Crystal  Space group  Case  Method  Result  experiment
Nb-Re compound Nb8Re  I4/mmm, #139  -  DFT (r2SCAN)  lattice parameter a 9.858 Å; cell parameter along the c axis 3.251 Å; ρ 9.771 g/cc; average nearest-neighbour interatomic distance 2.804 Å; shortest center-to-vertex distance in the Nb coordination polyhedron 2.782 Å; distance from niobium to the furthest atom in its first coordination sphere 3.333 Å  -
Cs2AgBiBr6  Fm-3m  at 4.5 GPa  DFT-PBEsol  lattice parameter a 10.75 Å; ρ 5.683 g/cc; average nearest-neighbour interatomic distance 2.870 Å; shortest center-to-vertex distance in the Cs coordination polyhedron 3.800 Å; distance from cesium to the furthest atom in its first coordination sphere 3.800 Å; change in cell volume -11.35 %  Cs2AgBiBr6 (cubic double perovskite, Fm-3m) at ambient pressure: a = 11.25 Å (powder X-ray diffraction)
NiAs-type BeTe  P63/mmc  -  DFT (r2SCAN)  lattice parameter a 3.855 Å; cell parameter along the c axis 6.035 Å; ρ 5.841 g/cc; average nearest-neighbour interatomic distance 2.689 Å; shortest center-to-vertex distance in the Te coordination polyhedron 2.689 Å; distance from tellurium to the furthest atom in its first coordination sphere 2.689 Å  BeTe (F-43m): density = 5.09 g/cm³
ordered Cd0.75Mg0.125Zn0.125S0.75Se0.25  Fmm2, #42  +2.4% biaxial strain in the (010) plane  DFT (r2SCAN)  lattice parameter a 8.476 Å; lattice parameter b 8.094 Å; cell parameter along the c axis 23.98 Å; ρ 4.500 g/cc; average nearest-neighbour interatomic distance 2.516 Å; shortest center-to-vertex distance in the Zn coordination polyhedron 2.374 Å  -